DFT results

We ran HSE06 on zinc blende GaAs (F4̄3m) and found that its calculated band gap is 1.02 eV. In experiments on it, the band gap is 1.42 eV (cubic, direct).
We ran PBE on B1 CsI(001) (7.8 Å thick film) and found that its calculated band gap is 4.32 eV. In the lab, bulk CsI (Pm-3m) shows a band gap of 6.2 eV.
When MgSiP₂(010) (Pna2₁) (8.1 Å thick film) is calculated with PBEsol, the calculated band gap is 1.54 eV. Experiment gives bulk MgSiP2 (chalcopyrite, I-42d) a band gap of 2.34 eV (UV-vis-NIR transmittance).
When Zn₆SeTe₅(100) (C2) (12.7 Å thick film) is calculated with r2SCAN, the calculated band gap is 2.13 eV.
We ran PBE on a (112̄0) thin film of CaAl₂Si₂ (~8 Å thick) and found that its calculated band gap is 0.39 eV.
When Si₄CGe₃(010) (Cm) (3.7 Å thick film) is calculated with LDA, the calculated band gap is 0.72 eV.
When ZrSnS₄ (P2/m) is calculated with r2SCANh, the calculated band gap is 0.51 eV.
When Bi3GaBr3 (Pm-3m) is calculated with PBEsol, the calculated band gap is 0.00 eV.
When Ge₂STe (Cm) is calculated with HSE03, the calculated band gap is 0.82 eV.
When the (010) surface of CuInSeS (Cc) (11.9 Å film) is calculated with HSEsol, the calculated band gap is 1.45 eV. As measured, bulk CuInSeS (I-42d) has a band gap of 1.25 eV (powder, diffuse reflectance).
We ran HSE06@PBE on a 2D sheet of WMoS₂Se₂ (Cm) (1-layer slab) and found that its calculated band gap is 2.27 eV. Experimentally, WMoS2Se2 (alloy, P63/mmc) has an optical gap of 1.74 eV (nanostructure, UV-Vis absorbance).
We ran PBEsol on the (11-20) surface of InGaAsSb (P3m1) (8.6 Å film) and found that its calculated band gap is 1.00 eV.
We ran LDA (VWN) on δ′-LiAl3 (Pm-3m) and found that its calculated band gap is 0.00 eV.
We ran PBE on the (11-20) surface of Mg2HgZn2Te5 (R3m) (4.5 Å film) and found that its calculated band gap is 2.13 eV.
When a 2D sheet of Ga₂SeS is calculated with PBEsol, the calculated band gap is 1.94 eV.
When GeSiN₂O(010) (Cc) (11.4 Å thick film) is calculated with HSE06@PBE, the calculated band gap is 3.72 eV.
We ran revPBE+D3(BJ) on rutile GeO₂(100) (P4₂/mnm) (11.1 Å thick film) and found that its calculated band gap is 2.10 eV. Measurements on bulk GeO2 (rutile, P42/mnm) find a band gap of 4.68 eV.
We ran PBEsol on YFeNi₃Pt (P6̄m2) and found that its calculated band gap is 0.00 eV.
We ran r2SCAN+D3(BJ) on TlGa₃Ge₄Te₄ (Cm) (remark: doubtful: the gap is so narrow that the bands may be crossed or inverted) and found that its calculated band gap is 0.14 eV.
When a (112̄0) thin film of GaAlAs₂ (≈8-Å-thick layer, film plane {110} in the underlying cubic frame) is calculated with HSE06@PBE, the calculated band gap is 1.69 eV.
We ran MS2 on the (10-10) surface of MnNiTe2 (P-3m1) (13.9 Å film) (remark: doubtful) and found that its calculated band gap is 0.00 eV.
When a 2D sheet of InGaS₂ (R3m) (2-layer stack) is calculated with HSE06@PBE, the calculated band gap is 2.26 eV.
When cristobalite-type BAsO4 (I-4) is calculated with HSE06@PBE, the calculated band gap is 6.50 eV.
We ran GLLB-SC on SnSiO₄(010) (P2₁/c) (4.6 Å thick film) and found that its calculated band gap is 4.60 eV.
When Ba2CaMoO6 (Fm-3m) is calculated with PBE0@PBE, the calculated band gap is 4.63 eV.
When the (11-20) surface of SiSn (R-3m) (6.4 Å film, hydrogen-capped) is calculated with PW91, the calculated band gap is 1.26 eV.
When ZnGeN₂(112̄0) (R3m) (6.4 Å thick film) is calculated with LDA+U, the calculated band gap is 0.82 eV. When bulk ZnGeN2 (orthorhombic, Pna21) is measured, the band gap is 3.3 eV.
When the (100) surface of TiNiGe2 (Pmn21) (7.8 Å film) is calculated with PBEsol, the calculated band gap is 0.00 eV.
We ran r2SCAN on AlN (P-6m2) and found that its calculated band gap is 2.41 eV. Experiment gives AlN (wurtzite, P63mc) a band gap of 6.2 eV (300 K, direct).
When alpha-quartz SiO₂(0001) (9.1 Å thick film) is calculated with HSE06@PBE, the calculated band gap is 5.63 eV. As measured, bulk SiO2 (quartz, P3121) has a band gap of 9.0 eV (approximate).
We ran HSEsol on a sheet of 2H-SnS2 (P-3m1) (3 layers) and found that its calculated band gap is 2.19 eV. Experimentally, SnS2 (P-3m1) has a band gap of 2.27 eV (monolayer).
We ran PBE on K₂O(0001) (P3̄) (4.5 Å thick film) and found that its calculated band gap is 0.42 eV.